BiNiHo (P4/nmm), spin-restricted by DFT (r2SCAN) -> average volume per atom 22 A^3/atom
CrB-type NbB by DFT (PBE) -> average volume per atom 11 A^3/atom; vs measured: volume = 11.39 Å³/atom (diffraction)
Ir₃NdB₂ (P6/mmm) by DFT (PBEsol) -> average volume per atom 13 A^3/atom
La3ThN4 (R-3m) by DFT (PBE) -> average volume per atom 18 A^3/atom
BiSbS₃ (Pnma) by DFT (r2SCAN) -> average volume per atom 26 A^3/atom
NaAu2 (Fd-3m) by DFT (PBEsol) -> average volume per atom 20 A^3/atom; vs measured: volume = 20.16 Å³/atom (diffraction)
BePtCa (I4₁md) by r2SCAN+rVV10 -> average volume per atom 18 A^3/atom
Hf₂CsN₃ (P3̄m1) by DFT (r2SCAN) -> average volume per atom 15 A^3/atom
Ca₃GeO₅ (P6₃mc) by DFT (r2SCAN) -> average volume per atom 13 A^3/atom
W₂V₃Si₃ (P3) by DFT (r2SCAN) -> average volume per atom 14 A^3/atom
Rh₂CaGe₂ (I4/mmm) by DFT (r2SCAN) -> average volume per atom 18 A^3/atom
Bi2HgTiO6 (R3) by r2SCAN+rVV10 -> average volume per atom 14 A^3/atom